First-principles data

We ran PBE+D3 on L12-ordered Fe3Pt and found that its spin moment of Fe is 2.67 μB and its spin moment of Pt is 0.39 μB. Experimentally, Fe3Pt (Pm-3m) has an ordered moment of 2.7 μB (Cu3Au type, for Fe, 4.2 K, atomically ordered) and an ordered moment of 0.5 μB (Cu3Au type, for Pt, 4.2 K, atomically ordered). We ran RPBE on Fe2MnSi (space group Fm-3m, No. 225) and found that its spin moment of Fe is 0.62 μB and its spin moment of Mn is 2.54 μB. Measurements on it find an ordered moment of 2.3 μB (L2_1 full Heusler, for Mn, neutron diffraction). We ran r2SCAN+rVV10 on Fe3P (space group I-4, No. 82) and found that its spin moment of Fe is 2.64 μB. Experiment gives Fe3P (I-4) an ordered moment of 2.12 μB (for Fe, neutron diffraction). We ran DFT-HSE06 on orthoferrite YFeO3 and found that its spin moment of Fe is 3.98 μB. When chalcopyrite AgFeSe2 is calculated with vdW-DF3-opt2, the spin moment of Fe is 2.99 μB. When ε-FeSi (space group P2_13, No. 198) is calculated with B3LYP, the spin moment of Fe is 1.84 μB. When Tb3Fe5O12 (space group Ia-3d) is calculated with r2SCAN0 (remark: 4f moments left out), the spin moment of Fe is 4.11 μB. When Fe2P (space group P-62m, No. 189) is calculated with PBE0, the spin moment of Fe is 3.07 μB. As measured, it has an ordered moment of 2.2 μB (for Fe, the largest, at the site with five P neighbours, by neutron diffraction). When orthoferrite TmFeO3 is calculated with PBE+U (remark: 4f moments left out), the spin moment of Fe is 3.83 μB. We ran MS2 on Fe2B2O5 (space group P-1) and found that its spin moment of Fe is 3.32 μB. We ran rev-vdW-DF2 on Fe7C3 (space group Pnma, No. 62) and found that its spin moment of Fe is 1.81 μB. We ran revPBE on berthierite (FeSb2S4) (space group Pnma) (remark: it relaxed far from the starting structure) and found that its spin moment of Fe is 3.14 μB. We ran AM05 on ilmenite FeTiO3 (space group R-3, No. 148) and found that its spin moment of Fe is 3.33 μB. In experiments on FeTiO3 (R-3), the ordered moment is 4 μB (ilmenite, for Fe). We ran optB88-vdW on fayalite (Fe2SiO4) and found that its spin moment of Fe is 3.35 μB. In the lab, it shows an ordered moment of 3.9 μB (olivine, for Fe, Fe II site, neutron diffraction). We ran revPBE+D3 on Fe2CoGa (space group F-43m) and found that its spin moment of Fe is 2.55 μB and its spin moment of Co is 1.08 μB. When LuFe2O4 (space group R-3m, No. 166) is calculated with rev-vdW-DF2, the spin moment of Fe is 3.33 μB. We ran PBE0 on Fe2TiO4 (space group Imma) and found that its spin moment of Fe is 3.44 μB. As measured, Fe2TiO4 (phase not stated) has an ordered moment of 4.2 μB (for Fe, 4.2 K). We ran DFT-r2SCAN on magnetoplumbite-type SrFe12O19 and found that its spin moment of Fe is 3.82 μB and its spin moment of O is 0.42 μB. We ran r2SCAN with its own U and V on Fe2BP3O12 (space group P6_3/m, No. 176) (lattice parameters and atomic positions from r2SCAN+U) and found that its spin moment of Fe is 4.06 μB. We ran B3LYP on inverse Heusler Fe2CoSi (space group F-43m, No. 216) and found that its spin moment of Fe is 2.98 μB and its spin moment of Co is 1.57 μB. We ran revPBE on B27 FeB and found that its spin moment of Fe is 1.25 μB. When FeB (Pnma) is measured, the ordered moment is 1.1 μB (for Fe, 4 K, magnetisation). When Fe4O5 (space group Cmcm, No. 63) is calculated with r2SCAN+D3, the spin moment of Fe is 3.67 μB and the spin moment of O is 0.20 μB. We ran PBE0 on tetragonal Fe2B (space group I4/mcm) and found that its spin moment of Fe is 2.75 μB. Experiment gives it an ordered moment of 1.9 μB (tetragonal CuAl2-type, for Fe). When calcite-type FeBO3 (space group R-3c) is calculated with vdW-DF3-opt2, the spin moment of Fe is 3.65 μB. When it is measured, the ordered moment is 4.7 μB (for Fe, at 77 K).